We ran PBE on hexagonal ordered Ge0.5Si0.5C (space group #186) (lattice fixed to that of TiSiC2) and found that its mean nearest-neighbour distance is 1.941 Å and its average Ge-site bond length (4 nearest neighbors) is 1.997 Å.

Measurements on unstrained MoN (P63mc) find a volume of 10.01 Å³/atom (diffraction). We ran SevenNet-l3i5 (machine-learned potential) on delta3-molybdenum mononitride (biaxially strained by +2.25% in the (0001) plane) and found that its volume is 10.5 Å3/atom.

We ran PET-OMat-S (machine-learned potential) on orthorhombic MgGePb2N4 (space group #39) and found that its volume is 15.7 Å3/atom.

When LaIr3Pb2 (space group P6/mmm) is calculated with optB86b-vdW, the formation energy per atom is 0.02 eV atom⁻¹.

We ran PBE on tetragonal CaMgNH (space group #109) (biaxially strained by -1.5% in the (100) plane) and found that its volume is 13.3 Å3/atom.

When rhombohedral YGaN2 (space group #166) is calculated with PBE, the effective mass of electrons is 0.41 m_e.

We ran rev-vdW-DF2 on NbPtS4 (space group P2/m) and found that its electronic density of states near the Fermi level (within about 0.2 eV) is 0.599 states/eV per atom.

When CdHgS2 (space group P3m1) (+0.75% biaxial strain in the (0001) plane) is calculated with LDA (remark: without LO-TO splitting), the highest-frequency Γ mode without LO–TO splitting is 306 1/cm.